1. Ag<sub>2</sub>TaV<sub>2</sub>S<sub>6</sub> (space group P-1): HSE06 theoretical E<sub>gap</sub> 1.1 eV
2. ZnRuTeO<sub>6</sub> (space group P4<sub>2</sub>nm): HSE06 theoretical E<sub>gap</sub> 2.2 eV
3. Ag5GaAl (space group Cmcm): r²SCAN theoretical E<sub>gap</sub> 0.0 eV
4. Mg6Ni (space group P-1): r²SCAN theoretical E<sub>gap</sub> 0.0 eV
5. BaZrP<sub>2</sub> (space group R-3m): HSE06 theoretical E<sub>gap</sub> 0.0 eV
6. K7CaLu2B15O30 (space group R32): HSE06 theoretical E<sub>gap</sub> 6.2 eV
7. Ba<sub>2</sub>YCr<sub>2</sub>F<sub>11</sub> (space group P3<sub>2</sub>): HSE06 theoretical E<sub>gap</sub> 4.3 eV
8. C12H16CdK2N12O16 (space group C2/m): HSE06 theoretical E<sub>gap</sub> 6.2 eV
9. Pb<sub>2</sub>ZnO<sub>2</sub>Cl<sub>2</sub> (space group C2/m): r²SCAN+rVV10 theoretical E<sub>gap</sub> 2.9 eV
10. TlAuCl<sub>2</sub> (space group R-3m): r²SCAN+rVV10 theoretical E<sub>gap</sub> 2.5 eV
11. Li<sub>3</sub>HoEr<sub>2</sub>Se<sub>6</sub> (space group C2/m): HSE06 (remark: 4f levels left out) theoretical E<sub>gap</sub> 2.4 eV
12. PaU<sub>2</sub>O<sub>6</sub> (space group Immm): HSE06 theoretical E<sub>gap</sub> 0.0 eV
13. hematophanite (Pb<sub>4</sub>Fe<sub>3</sub>O<sub>8</sub>Cl): HSE06 theoretical E<sub>gap</sub> 2.9 eV
14. Mg<sub>3</sub>Zn<sub>3</sub>As<sub>4</sub> (space group Cm): HSE06 theoretical E<sub>gap</sub> 1.0 eV
15. H2Te2O3F4 (space group Fdd2): r²SCAN+rVV10 theoretical E<sub>gap</sub> 5.2 eV
16. LaWN<sub>3</sub> (space group R3m): r²SCAN theoretical E<sub>gap</sub> 1.0 eV [experimental value: LaWN3 (R3c): band gap 1.2 eV (powder)]
17. LiCrAsO (space group Pmma): HSE06 theoretical E<sub>gap</sub> 0.0 eV
18. Ba<sub>2</sub>PtRhO<sub>6</sub> (space group C2/m): HSE06 theoretical E<sub>gap</sub> 0.3 eV
19. Ba<sub>3</sub>LaTa<sub>3</sub>O<sub>12</sub> (space group R3m): HSE06 theoretical E<sub>gap</sub> 4.8 eV
20. Pd2PtAg9 (space group P4/mmm): r²SCAN theoretical E<sub>gap</sub> 0.0 eV
21. Y<sub>4</sub>Mg<sub>3</sub>Au<sub>10</sub> (space group Cmce): r²SCAN theoretical E<sub>gap</sub> 0.0 eV
22. Sr<sub>2</sub>Ca<sub>3</sub>Ga<sub>4</sub> (space group P2<sub>1</sub>/c): r²SCAN theoretical E<sub>gap</sub> 0.0 eV
23. EuLuSe2 (space group R-3m): HSE06 theoretical E<sub>gap</sub> 0.0 eV
24. Sr<sub>2</sub>InSbS<sub>5</sub> (space group Cmc2<sub>1</sub>): HSE06 theoretical E<sub>gap</sub> 1.9 eV
25. Ag<sub>3</sub>I<sub>2</sub>F (space group Cmcm): HSE06 theoretical E<sub>gap</sub> 2.6 eV
26. ThReCl (space group P-3m1): HSE06 theoretical E<sub>gap</sub> 0.0 eV
27. anti-Ruddlesden-Popper Sr<sub>4</sub>P<sub>2</sub>O: HSE06 theoretical E<sub>gap</sub> 1.9 eV
28. CaCuRhO<sub>4</sub> (space group Imma): HSE06 theoretical E<sub>gap</sub> 0.6 eV
29. C<sub>18</sub>H<sub>11</sub>ClN<sub>2</sub>S (space group P-1): HSE06 theoretical E<sub>gap</sub> 3.6 eV
30. NbRh<sub>3</sub>Zn<sub>2</sub> (space group Cmmm): r²SCAN theoretical E<sub>gap</sub> 0.0 eV
31. CaPaCl<sub>6</sub> (space group R-3): HSE06 theoretical E<sub>gap</sub> 3.4 eV
32. Sc5Ir2Ga5 (space group Immm): r²SCAN theoretical E<sub>gap</sub> 0.0 eV